DFT results

When the (110) facet of δ-titanium hydride (Fm-3m) (d_slab = 7.7 Å) is calculated with DFT-r2SCAN, the DOS within ~0.2 eV of EF is 0.447 states/eV per atom.

When a neutral As-on-In antisite (site 2 of 5) in In5P4As (Cm) (30-atom cell, from the pure elements) is calculated with SevenNet-l3i5 (machine-learned potential), the formation enthalpy is 1.4 eV.

We ran DFT-r2SCAN on neutral interstitial Ti (Ti(i)) in Ti3Ta3Al2C4 (P-3m1) (relative to the pure elements, supercell of 48 atoms) (remark: doubtful) and found that its formation enthalpy is 3.0 eV.

When Cl substituting for S in K2S (Fm-3m) (1 in 8) is calculated with DFT-PBEsol, the computed largest energy gap near the Fermi level is 1.943 eV and the computed gap between the highest occupied and lowest unoccupied levels is 0.000 eV.

We ran DFT-PBEsol on a neutral Co-on-Si antisite defect (Co(Si)) in CaF2-type cobalt disilicide (24-site supercell) (remark: doubtful) and found that its highest spin moment of any atom is 0.699 μB.

When the (10-10) surface of NiPt (R-3m) (4.6 Å film) is calculated with DFT-PBEsol, the DOS within ~0.2 eV of EF is 1.751 states/eV per atom, the spin polarisation in the vicinity of the Fermi level is -57.52 % and the highest spin moment of any atom is 0.910 μB.

When the (11-20) surface of Mg2AsCl (R3m) (10.9 Å film) is calculated with RPBE, the conduction band minimum below the vacuum level is 3.6 eV.

We ran DFT-PBEsol on the (10-10) facet of InAlO3 (P6_3/mmc) (d_slab = 5.6 Å) and found that its ionization potential is 6.1 eV.

When ordered In0.2Al0.8P (Cm) is calculated with PET-OMat-S (machine-learned potential), the volume is 22 A^3/atom.

We ran DFT-PBEsol on neutral interstitial Te (Te(i)) in rocksalt lead telluride (Fm-3m) (32-site supercell) and found that its maximum change in position of a host atom is 1.341 angstrom.

When Te-site Sb (Sb(Te)) in WTiS2Te2 (P-6m2) (substitution level 1/8) is calculated with vdW-DF-C09, the DOS within ~0.4 eV of EF is 0.456 states/eV per atom, the spin polarisation in the vicinity of the Fermi level is 2.74 %, the net spin magnetic moment per cell is 0.622 μB and the highest spin moment of any atom is 0.133 μB.

We ran DFT-PBE on the (100) facet of indium bismuthide (P4/nmm) (d_slab = 7.5 Å) and found that its DOS within ~0.2 eV of EF is 0.571 states/eV per atom.

We ran r2SCAN+D3(BJ) on CdMgAlGa3O8 (R3m) (remark: doubtful: it includes the strain energy of another functional's geometry) and found that its ΔHf is -2.3 eV/atom.

We ran PBE+D3(BJ) on a slab cut parallel to the (110) plane of potassium chloride (≈8-Å-thick layer) and found that its conduction band minimum below the vacuum level is 0.7 eV.

We ran PET-MAD-S 1.6 (machine-learned potential) on Hf2TiVSi8 (Cm) and found that its volume is 15 A^3/atom.

When the (010) facet of ordered In0.75Al0.25P (Cm) (d_slab = 10.3 Å) is calculated with HSE06@PBE, the computed band gap is 1.8 eV. As measured, In0.75Al0.25P (alloy, P63mc) has a band gap of 2.05 eV (nanostructure, 300 K, cathodoluminescence).

When Zr2IrPdNi4Si8 (Pm) is calculated with PET-OMat-S (machine-learned potential), the ΔHf is -0.5 eV/atom.

We ran MS2 on IrCoSi2 (P2_1) and found that its computed band gap is 0.0 eV.

When Zn substituting for Pd in Pd (Fm-3m) (1 in 27) is calculated with MACE-MPA-0 (machine-learned potential), the substitution energy is -1.4 eV.

We ran DFT-PBE on the (10-10) facet of AgLiCl2 (R-3m) (d_slab = 7.5 Å) and found that its conduction band minimum below the vacuum level is 4.0 eV.

When Li2ZnCl4 (Fd-3m) is calculated with DFT-PBE, the volume is 20 A^3/atom. Measurements on it find a volume of 19.77 Å³/atom (diffraction).

We ran PBE+D3(BJ) on the (100) facet of MgZn5O6 (C2) (d_slab = 9.7 Å) and found that its ionization potential is 6.1 eV.

We ran DFT (LDA) on the (100) facet of niobium diarsenide (C2/m) (d_slab = 16.2 Å) and found that its DOS within ~0.2 eV of EF is 0.388 states/eV per atom.

We ran DFT-PBEsol on the (110) surface of NiSi2 (Fm-3m) (9.5 Å film) and found that its surface energy γ is 1.4 J m-2.

When a free-standing 2D crystal of BiSbTe3 (P2/m) (1-layer slab) is calculated with r2SCAN+D3(BJ), the computed minimum direct band gap is 1.172 eV.

We ran DFT-r2SCAN on bismuth oxyselenide (I4/mmm) and found that its volume is 19 A^3/atom. Experimentally, it has a volume of 18.49 Å³/atom (diffraction).

We ran HSEsol on a sheet of Bi3SbSeSTe4 (remark: doubtful: it includes the strain energy of another functional's geometry) and found that its alloy formation energy referenced to the corresponding Bi3SbSe2Te4 and Bi3SbS2Te4 sheets is 0.380 meV/atom.

We ran PET-OMat-S (machine-learned potential) on Fe2Co3Ni3 (Pmmm) and found that its compression modulus is 179 GPa.

When β-Y2Si2O7 (C2/m) is calculated with DFT-PBEsol, the volume is 13 A^3/atom. Measurements on it find a volume of 12.92 Å³/atom (280 K, diffraction).

When the (100) surface of ScTaRu2Si2 (Pmn21) (8.0 Å film) is calculated with DFT-PBE, the DOS within ~0.2 eV of EF is 0.754 states/eV per atom.

We ran DFT-PBEsol on Si-site In (In(Si)) in ordered Ge1.5Si1.5N4 (R3) (substitution level 1/6) and found that its a-axis lattice constant is 9.553 angstrom, its unit-cell edge length c is 5.832 angstrom, its avg. dopant–NN distance (4 neighbors) is 2.090 angstrom and its relative change in mean atomic volume is 4.420 %.

We ran DFT-PBEsol on SnSi2Ge3 (P3m1) (remark: without LO-TO splitting) and found that its ω_max(Γ) is 457 cm^-1.